Computed values

Crystal	Space group	Case	experiment	Functional	Cell volume per atom [Å³/atom]
niobium phosphide	P63/mmc	-	-	MS2	16.2
ordered Si0.5Ge0.5	P21/m	(001)-plane biaxial strain: -1.2%	-	GFN1-xTB (tight binding)	22.8
ZrTa6C7	R-3m	+1.5% biaxial strain in the (0001) plane	-	PET-OMat-S (machine-learned potential)	11.7
Sr2NbSnO6	P4/mmm	-	-	DFT (PBEsol)	13.3
SnSi2Ge3	Cc	(001)-plane biaxial strain: -1.5%	-	DFT (PBE)	23.6
ordered Al0.2Sc0.8N	I4/m	-	-	r2SCAN meta-GGA	10.9
ordered Ta0.5Nb0.5WMo	Amm2	-	-	MACE-MPA-0 (machine-learned potential)	16.6
α-quartz GeO2	P3221	-	volume = 13.53 Å³/atom (diffraction)	DFT (PBEsol)	13.6
rock-salt strontia	-	-	volume = 17.01 Å³/atom (diffraction)	r2SCAN meta-GGA	17.2
ordered Sn0.5Ge0.5	C2/m	(001)-plane biaxial strain: +1.5%	-	DFT (PBEsol)	23.0
KScTi2O6	P4/mmm	-	-	MACE-MPA-0 (machine-learned potential)	11.6
ScLuAl2O6	P21/c	at a pressure of 9 GPa	-	DFT (PBEsol)	10.3